* cubic rhenium trioxide (#221): MACE-MPA-0 (machine-learned potential) volume per atom 13.6 Å3/atom [experiment: volume = 13.02 Å³/atom (diffraction)]
* Cd2PbSe3 (I-4m2): PBE heat of formation -0.52 eV/atom
* osbornite (titanium mononitride): PBE density of electronic states g(E) within roughly 0.2 eV on either side of the Fermi level 0.426 states/eV per atom, ⟨vF⟩ 7.016 10⁵ m/s, Voigt–Reuss–Hill shear modulus 186.9 GPa, modulus of elasticity (Hill average) 458.6 GPa, second-order elastic constant C11 584.4 GPa, second-order elastic constant C12 127.2 GPa [experiment: shear modulus = 192 GPa (cubic), Young's modulus = 450 GPa (298 K), C11 = 625 GPa (cubic), C12 = 165 GPa (cubic)]
* CdIn2SnO6 (P-6m2), on the lattice of ZnIn2SnO6: PBEsol density of electronic states g(E) within roughly 0.2 eV on either side of the Fermi level 0.088 states/eV per atom
* GeO8Ti3 (#149), -3% axial strain in the [0001] direction: r2SCAN calculated smallest direct gap 4.100 eV
* CuIn2 (#225): r2SCAN density ρ 7.797 g cm⁻³, mean nearest-neighbor separation 2.727 Å, lattice parameter a 6.298 Å, average nearest-neighbor distance at the 8-coordinate Cu site 2.727 Å
* CdS2Zn (#115), +2.25% biaxial strain parallel to (001): PBE+D3(BJ) calculated bandgap 1.53 eV
* Fe2MnNi5Pt4 (#47), -1% axial strain in the [100] direction: SevenNet-l3i5 (machine-learned potential) energy relative to the unstrained structure 0.547 meV per atom, applied uniaxial stress (σ > 0 for tension) -1.329 GPa
* Al2AsP (#115), +3% axial strain in the [001] direction: PET-OMAD-S (machine-learned potential) energy relative to the unstrained structure 4.478 meV per atom, applied uniaxial stress (σ > 0 for tension) 2.282 GPa
* Ba2NbO6Sn (#123): MACE-MPA-0 (machine-learned potential) volume per atom 14.8 Å3/atom
* rubidium cadmium trifluoride (#221): HSE06@PBE calculated bandgap 5.08 eV
* AlMo (P3m1): r2SCAN density of electronic states g(E) within roughly 0.2 eV on either side of the Fermi level 0.837 states/eV per atom
* BST50 (#123): r2SCAN (remark: doubtful) direction-averaged hole mass mh (harmonic mean) 1.119 m₀
* Cd5HgSe6 (#8), -2.4% axial strain in the [100] direction: PBEsol energy relative to the unstrained structure 2.305 meV per atom, applied uniaxial stress (σ > 0 for tension) -1.004 GPa
* MoGa4 (Immm), on the lattice of CrGa4: PBE density of electronic states g(E) within roughly 0.2 eV on either side of the Fermi level 0.549 states/eV per atom, spin polarisation near the Fermi level -1.20 %, highest spin moment of any atom 0.499 μ_B
* Hf2NbO8Ti (#47): SCAN magnetic moment 0.03 Bohr magnetons per atom